Calculated properties

[PBEsol+U] ferroelectric LiTaO3 in R3c, Zr substituting for Ta, 1 in 8: net spin moment of the cell = 1 μB, largest spin moment on one atom = 0.084 μB
[rev-vdW-DF2] Ga2SeS, neutral Se vacancy in a sheet, 36-atom cell (remark: doubtful): electron affinity = 5.0 eV
[DFT-LDA] (110) ordered PbS₀.₅Se₀.₅ surface in P4/mmm, tetragonal, 9.0 Å film: electron affinity = 3.9 eV
[HSE06 hybrid DFT] Mo4S3Te5 in Pm: calculated widest gap near the Fermi level = 0.973 eV, calculated gap between filled and empty levels = 0.973 eV
[RPBE] β-Si₃N₄, neutral Si monovacancy (V_Si), 28-atom cell: net spin moment of the cell = 3.985 μB, largest spin moment on one atom = 0.918 μB
[MS2] HfSnSiGeO₈ in I-4m2, tetragonal (remark: doubtful: it includes the strain energy of another functional's geometry): energy of mixing from HfSnSi2O8 and HfSnGe2O8 in the I-4m2 structure = 1.629 meV/atom
[HSE06@PBE] (11-20) ZrSiC₂ surface in P6₃mc, hexagonal, 8.4 Å film: calculated smallest direct gap = 1.083 eV
[DFT (PBE)] (001) rock-salt ZrN surface, 18.2 Å film: calculated band gap = 0.0 eV; vs experimental value: bulk ZrN (NaCl type, Fm-3m): band gap 0 eV (a metal, no gap)
[HSE06@PBE] (001) rock-salt PbSe surface, 12.4 Å film: ionization energy = 4.8 eV
[DFT-LDA] (010) ordered Ga₀.₄Al₀.₆P surface in Cm, monoclinic, 5.8 Å film (remark: doubtful: it includes the strain energy of another functional's geometry): surface energy = 1.1 J/m²
[DFT (PBE)] TaWC in P3m1, (11-20) surface, 7.7 Å film: work function = 3.9 eV
[DFT (PBEsol)] GaAl₂Sb₃ in P3m1, trigonal: calculated widest gap near the Fermi level = 0.548 eV, calculated gap between filled and empty levels = 0.548 eV
[WC] zinc-blende AlAs in F-43m (remark: doubtful: it includes the strain energy of another functional's geometry): formation energy = -0.5 eV per atom; vs experimental value: formation enthalpy -120 kJ/mol, or -0.61 eV/atom (298 K, thermochemical tables)
[DFT (PBEsol)] (110) MnCoPdNi surface in Pmm2, orthorhombic, 6.3 Å film: mean distance to the nearest neighbour = 2.442 Å, distance between the film's outermost nuclei = 4.500 Å, shortest distance between two atoms = 2.368 Å
[DFT (PBE)] vacancy-ordered double perovskite Rb₂PtCl₆, substitutional Cs on the Rb site (Cs_Rb), 1 in 8: calculated widest gap near the Fermi level = 1.830 eV, calculated gap between filled and empty levels = 1.830 eV
[DFT (PBE)] Zr2CS MAX phase in P63/mmc: formation energy = -1.4 eV per atom
[DFT (PBEsol)] L12 Ni3Pt in Pm-3m, (111) surface, 8.3 Å film: work function = 5.4 eV
[DFT (PBE)] (110) HfTa₂C₃ surface in I4/mmm, tetragonal, 6.7 Å film: density of states within about 0.2 eV of the Fermi level = 0.214 states/eV per atom
[SevenNet-l3i5 (machine-learned potential)] (001) NaBiO₂ surface in C2/c, monoclinic, 7.2 Å film: surface energy = 0.3 J/m²
[DFT (PBE)] ordered Mg₀.₂Zn₀.₈O in R3m, rhombohedral, substitutional Mn on the Zn site (Mn_Zn) (site 4 of 4), 1 in 12: net spin moment of the cell = 4.936 μB, largest spin moment on one atom = 4.281 μB
[DFT (PBEsol)] ordered Mg₀.₅Zn₀.₅O in P3m1, trigonal: lattice constant a = 3.262 Å, lattice constant c = 15.40 Å
[rev-vdW-DF2] BN in Fmm2, sheet, 3 layers: ionization energy = 5.9 eV
[PBE+D3(BJ)] (110) antifluorite K₂O surface in Fm-3m, cubic, 6.7 Å film: calculated smallest direct gap = 1.083 eV
[DFT (PBE)] (110) thortveitite-type Mg₂As₂O₇ surface in C2/m, monoclinic, 10.3 Å film (remark: doubtful: the cells may differ in a second way, such as a distortion that only some of them made, so their differences needn't come from the stated change): surface energy = 0.4 J/m²